First-principles data

## monoclinic Ga1 P1 Rb1 in C2/m, neutral gallium monovacancy (V_Ga), 36-atom supercell, referenced to the pure elements
PET-OMat-S (machine-learned potential) results
energy of formation: 2.11 eV

## tetragonal Ga5 Pt1 Rh4 in P4/mmm, neutral platinum monovacancy (V_Pt), 40-atom supercell, referenced to the pure elements
SOGGA results
remark: doubtful: it includes the strain energy of another functional's geometry
energy of formation: 1.21 eV

## monoclinic C1 Ge7 Si8 in Cm, neutral germanium-on-silicon antisite (Ge_Si) (site 2 of 6), calculated in a cell of 32 atoms
DFT-r2SCAN results
calculated E_LUMO − E_HOMO: 0.000 eV

## monoclinic Ag1 As2 (001) in P21/c, thickness t = 3.9 Å
DFT-PBEsol results
surface energy γ: 0.57 J m⁻²

## monoclinic Ni3 O6 Tl1 in C2/m
DFT-PBEsol results
bulk modulus K: 64 GPa

## tetragonal Hf1 Nb2 Si2 Zr1 in I4mm, bismuth at the silicon position (Bi_Si) (next to 4 Hf, 4 Nb and 1 Zr), 1-in-10 replacement
DFT-r2SCAN results
electronic DOS in a window of about ±0.4 eV centered on the Fermi energy: 0.436 states/eV per atom

## rhombohedral Co4 Fe3 in R-3m, neutral iron monovacancy (V_Fe) (next to 8 Co), calculated in a cell of 28 atoms
DFT (LDA) results
electronic DOS in a window of about ±0.4 eV centered on the Fermi energy: 1.037 states/eV per atom
spin polarization around the Fermi energy: -52.36 %
net spin magnetic moment per cell: 54.61 μ_B
largest atomic spin magnetic moment: 2.562 μ_B

## orthorhombic Ir1 Si1 Y2 in Amm2
DFT-r2SCAN results
electronic DOS in a window of about ±0.2 eV centered on the Fermi energy: 0.629 states/eV per atom
avg. Fermi velocity vF: 3.339 10⁵ m/s

## Ca1 O3, (010) film, about 9 Å thick, with selenium in place of the outermost oxygen
DFT-PBEsol results
mean NN distance: 1.754 Å
thickness t measured between outermost atomic centres: 9.284 Å
first-neighbor distance from a substitutional site to the film's host atoms: 1.959 Å

## monoclinic Cd5 S5 Se1 Zn1 in Cm
DFT-PBEsol results
bulk modulus K: 61 GPa

## trigonal Hf1 N6 Nb1 Ti4 in P3m1
DFT-HSE06 results
electronic DOS in a window of about ±0.4 eV centered on the Fermi energy: 0.332 states/eV per atom

## triclinic As1 Au1 S4 in P-1, neutral gold-on-sulfur antisite (Au_S) (site 3 of 4), 36-atom supercell, referenced to the pure elements
MACE-MPA-0 (machine-learned potential) results
remark: doubtful: it includes the strain energy of another functional's geometry
energy of formation: 0.25 eV

## trigonal As1 C1 Nb1 Ta1 in P-3m1
r2SCAN+SOC results
electronic DOS in a window of about ±0.4 eV centered on the Fermi energy: 0.319 states/eV per atom

## orthorhombic C1 Nb4 O8 Sr2 Ta1 in Fmm2, dopant pair: middle
r2SCAN+SOC results
electronic DOS in a window of about ±0.4 eV centered on the Fermi energy: 0.174 states/eV per atom

## rhombohedral In2 S5 Zn2 in R3m, gallium at the zinc position (Ga_Zn) (site 1 of 2), 1-in-8 replacement
DFT (LDA) results
remark: doubtful
net spin magnetic moment per cell: 0.329 μ_B
largest atomic spin magnetic moment: 0.092 μ_B

## rhombohedral Be1 Te5 Zn4 in R3m, lithium at the zinc position (Li_Zn) (site 3 of 4), 1-in-16 replacement
DFT-PBEsol results
substitutional energy: -0.07 eV

## zinc bromide, sheet
r2SCAN+D3(BJ)-ATM results
electron affinity (EA): 3.17 eV

## Ta3Nb3W4Mo4 in Cmmm
r2SCAN+SOC results
remark: doubtful: it includes the strain energy of another functional's geometry
excess enthalpy over a mechanical mixture of Fmmm Ta3W2Mo2 and Fmmm Nb3W2Mo2: 0.074 meV per atom

## tetragonal Hg1 Mg1 S2 in I-42d, neutral magnesium monovacancy (V_Mg), 40-atom supercell, referenced to the pure elements
DFT-PBEsol results
remark: doubtful
energy of formation: 5.53 eV

## Zn3Se2Te in Cc
r2SCAN+D4 results
electron effective mass m*: 0.12 m0

## trigonal Al2 Ge2 O8 Sr1 in P-3
DD-PBE0 results
calculated largest gap near EF: 7.835 eV
calculated E_LUMO − E_HOMO: 7.835 eV

## trigonal Hf1 S6 Zr2 in P-31m
SCAN+rVV10 results
calculated E_gap: 1.25 eV

## La2Au3Ag in Fmmm, Hg substituting for Au (site 1 of 2), 1 in 18
DFT-HSE06 results
substitutional energy: 0.21 eV

## cubic Cd1 O8 Sc4 Zn1 in F-43m, neutral oxygen monovacancy (V_O) (next to 3 Sc and 1 Zn), calculated in a cell of 28 atoms
DD-r2SCANH results
calculated largest gap near EF: 3.878 eV
calculated E_LUMO − E_HOMO: 3.878 eV

## trigonal Ag1 I6 Li5 in P31m
DFT-PBEsol results
atomic volume: 32.0 Å³/atom

## tetragonal C2 Ta1 V1 in P4mm, neutral tantalum-on-vanadium antisite (Ta_V) (site 3 of 3), 48-atom supercell, referenced to the pure elements
r2SCAN+rVV10+SOC results
remark: doubtful: it includes the strain energy of another functional's geometry
energy of formation: -0.40 eV

## orthorhombic C2 Hf1 Si1 (010) in Pmc21, thickness t = 18.6 Å
OFR2 results
electron affinity (EA): 3.30 eV

## monoclinic titanium trisulfide in P21/m, lithium at the sulfur position (Li_S) (site 3 of 3), 1-in-24 replacement
optPBE-vdW results
calculated largest gap near EF: 0.542 eV
calculated E_LUMO − E_HOMO: 0.000 eV
measured: undoped TiS3 (P21/m): optical gap = 1.0 eV (rounded literature value)

## rhombohedral C2 Hf3 N2 Zr1 in R3m, neutral hafnium monovacancy (V_Hf) (site 3 of 3), 32-atom supercell, referenced to the pure elements
TM results
remark: doubtful: it includes the strain energy of another functional's geometry
energy of formation: 6.06 eV

## La2 Sc1, (110) film, about 10 Å thick, with cerium in place of the outermost lanthanum
PBEsol+SOC results
E_vac − EF: 3.13 eV

## orthorhombic Ni5 Pt6 Si1 (010) in Cmmm, thickness t = 5.8 Å
r2SCAN+rVV10 results
E_vac − EF: 5.27 eV

## Al2Te3 in R-3
DFT-PBEsol results
atomic volume: 26.6 Å³/atom